With rSCAN, we obtain for a freestanding sheet of NbWMo₂S₅Se₃ a computed band gap E_g of 0.00 eV. Calculations on tetragonal Pb₂SnHfO₆ [P4/mmm, no. 123] with DFT-PBE yield a V/N of 14.2 A^3/atom. With MACE-MPA-0 (machine-learned potential), we obtain for MgHgZnTe3 [P3m1] (-3% biaxial strain in the (0001) plane) a V/N of 32.4 A^3/atom. With DFT-PBEsol, we obtain for tetragonal ordered Hf₀.₂₅Zr₀.₇₅S₂ [I-42m, no. 121] (under 1.5 GPa) an electron effective mass of 0.20 m0. With DFT-PBEsol, we obtain for trigonal ordered GaP₀.₅As₀.₅ [P3m1, no. 156] (remark: without LO-TO splitting) a highest Γ-point phonon frequency of 350 cm⁻¹. Calculations on tetragonal PtPbSeTe [P4/mmm, no. 123] with DFT-r2SCAN yield a V/N of 24.8 A^3/atom. With PET-OMat-S (machine-learned potential), we obtain for Zr2W2C3 [R3m] a formation energy of -0.49 eV atom⁻¹. With PBE+D3(BJ), we obtain for trigonal Ca₂NF [P-3m1, no. 164] a computed band gap E_g of 1.72 eV. With DFT-PBE, we obtain for cubic Mn₃ZnC [Pm-3m, no. 221] (↑↓↑↓ spin stacking of (111) planes) a magnetization M of 0.00 Bohr magnetons per atom. Experiment gives Mn3ZnC (cubic perovskite, Pm-3m) a saturation moment per atom of 0.942 μB (ferromagnetic cubic phase, extrapolated from 231 K). With DFT-HSE06, we obtain for LaScO3 [P3m1] a computed band gap E_g of 5.18 eV. When LaScO3 (Pnma) is measured, the band gap is 6.0 eV (onset of optical conductivity). Calculations on L10 NiFe with DFT-PBEsol yield a V/N of 10.9 A^3/atom. Experiment gives it a volume of 11.49 Å³/atom (diffraction). Calculations on monoclinic Sn₇Si₅ [Cm, no. 8] with DFT-r2SCAN yield a DOS near E_F (about ±0.4 eV) of 0.059 states/eV per atom. With DFT-PBE, we obtain for tetragonal TiHfCN [P4/mmm, no. 123] (under biaxial strain of +2% in the (001) plane) a lowest zone-center optical phonon frequency (negative if imaginary) of 192.7 cm⁻¹. Calculations on orthorhombic BiPb₂NbO₆ [Amm2, no. 38] with DFT-PBEsol yield a V/N of 16.8 A^3/atom. With mBJ, we obtain for trigonal ordered CdS₀.₅Te₀.₅ [P3m1, no. 156] a computed E_g^dir of 1.271 eV. With MACE-MPA-0 (machine-learned potential), we obtain for cubic Zr₃SnO₈ [Pm-3m, no. 221] a formation energy of -2.99 eV atom⁻¹. With DFT (LDA), we obtain for tetragonal K₂SnCl₆ [P4/mnc, no. 128] (uniaxial strain ε = +3% along [001]) an electron effective mass of 0.57 m0. With PET-OMAD-S (machine-learned potential), we obtain for monoclinic ordered Sn₁.₅Ge₁.₅N₄ [Pm, no. 6] (+2.25% biaxial strain parallel to (001), zero out-of-plane strain) an energy difference ΔE with respect to the unstrained lattice of 10.35 meV/atom and an avg. in-plane stress (+ = tension) of 5.059 GPa. Calculations on 8H-SiC (uniaxial strain ε = +0.5% along [1-100]) with GLLB-SC yield a computed band gap E_g of 3.02 eV. In experiments on unstrained SiC (8H, P63mc), the band gap is 2.86 eV (indirect, exciton gap). With DFT-r2SCAN, we obtain for Ta2PAsS6 [Cm] a DOS near E_F (about ±0.2 eV) of 0.417 states/eV per atom. Calculations on trigonal Mg₂ZnO₃ [P-3m1, no. 164] (ε = -3.6% along [0001], all other strain components zero) with GW (G₀W₀@PBE) yield a computed band gap E_g of 5.11 eV. With DFT-PBEsol, we obtain for natrite (Na₂CO₃) (under biaxial strain of +1.2% in the (001) plane) a computed E_g^dir of 3.763 eV. With DFT-PBEsol, we obtain for NiAs-type MoN [P63/mmc] (+1% uniaxial strain along [0001], other dimensions held) a DOS near E_F (about ±0.2 eV) of 0.811 states/eV per atom, a mean Fermi velocity ⟨v_F⟩ of 3.606 10⁵ m/s, an energy difference ΔE with respect to the unstrained lattice of 1.630 meV/atom and a uniaxial normal stress (compression negative) of 5.754 GPa. Calculations on white tin (Sn) with PET-MAD-S 1.6 (machine-learned potential) yield a lowest zone-center optical phonon frequency (negative if imaginary) of 40.09 cm⁻¹.